DFT results

- Sn2In6Ag2Au5Cu (Fmm2, orthorhombic): SG4 (remark: doubtful: it includes the strain energy of another functional's geometry) mixing energy relative to Au3AgIn3Sn and Cu3AgIn3Sn in the Pmm2 structure 7.514 meV atom⁻¹
- AcCN2F (P21/m): PBEsol min. optical phonon freq. at Γ (imag. as negative) 81.68 cm-1
- Co2BaN2 (I4/mcm, tetragonal): r²SCAN calculated E_g 0.00 eV
- Ba3NF3(010) surface (P21/m, monoclinic), 10.0 Å film: PET-MAD-S 1.6 (machine-learned potential) surface energy σ 0.59 J/m²
- WUN4 (P4/mmm, tetragonal): PBEsol atomic volume 10.7 Å³ per atom
- SnZrHfS6, ultrathin sheet: r²SCAN+rVV10 ionization potential (IP) 6.97 eV
- Ti2N (P-31m, trigonal): LDA (remark: doubtful: it includes the strain energy of another functional's geometry) heat of formation -1.56 eV per atom; vs experimental value: Ti2N (P42/mnm): formation enthalpy -397.4 kJ/mol (handbook value quoted as experimental)
- Ti2GeO6 (C2/c, monoclinic), Al_Ge defect, 1 in 4: PBEsol substitution energy E_sub -0.79 eV
- OsSr2H6(110) surface (Fm-3m, cubic), 10.7 Å film: r²SCAN calculated direct band gap 2.078 eV
- GaTi2C MAX phase (P63/mmc, hexagonal), Co_Ga defect, 1 in 8: PBEsol DOS within ~0.4 eV of E_F 0.537 states/eV per atom, spin polarization around the Fermi energy -5.88 %, net μ_spin per cell 0.466 μB, largest atomic spin magnetic moment 0.904 μB
- LaMg8Sb6 (R-3, rhombohedral): WC (remark: doubtful: it includes the strain energy of another functional's geometry) heat of formation -0.48 eV per atom
- Sc2PtSn (P21/m), (010) surface, 6.6 Å film: PET-MAD-S 1.6 (machine-learned potential) surface energy σ 1.41 J/m²
- SnGaZr4N2 (P-6m2, hexagonal), Va_Sn^0 defect, 32-atom cell: mBEEF DOS within ~0.4 eV of E_F 0.436 states/eV per atom
- wurtzite-stannite ZnCu2SiSe4, Ga_Si defect, 1 in 4: r²SCAN cell parameter a 7.733 Å, unit-cell edge length b 6.799 Å, cell length c 6.475 Å, avg. dopant–NN distance (4 neighbors) 2.406 Å, relative variation of the volume per atom 0.704 %
- TiSi2-type Al2Ru: SevenNet-l3i5 (machine-learned potential) atomic volume 14.1 Å³ per atom
- CaZnPtGe2 (I-4m2), (100) surface, 4.2 Å film: BEEF-vdW (remark: doubtful) DOS within ~0.2 eV of E_F 0.406 states/eV per atom
- Ir2BiO6 (P-31m): r²SCAN (remark: not the ground state) cell parameter a 5.275 Å, cell length c 4.788 Å
- BaO3(010) surface (Aea2, orthorhombic), 7.1 Å film: HSEsol+SOC ionization potential (IP) 5.28 eV
- cubic Al3Zr(111) surface, 4.7 Å film: PET-OMat-S (machine-learned potential) surface energy σ 1.24 J/m²
- Al5Ni4Ru(110) surface (C2/m, monoclinic), 7.7 Å film: HSE06 (remark: doubtful: it includes the strain energy of another functional's geometry) surface energy σ 2.01 J/m²
- Bi4La8SbTe3 (R-3m, rhombohedral), Va_Bi^0 defect (site 2 of 2), 32-atom cell: r²SCAN+D4+SOC DOS within ~0.4 eV of E_F 0.522 states/eV per atom
- Cu4Y3LaS4Te4 (P1, triclinic): r²SCAN calculated E_g 0.70 eV
- Fe2P2O7 (C2/m, monoclinic), Si_P defect, 1 in 6: vdW-DF-cx (remark: doubtful: it includes the strain energy of another functional's geometry) substitution energy E_sub -2.33 eV
- GaAg2Ca (R-3m, rhombohedral): PBEsol atomic volume 21.0 Å³ per atom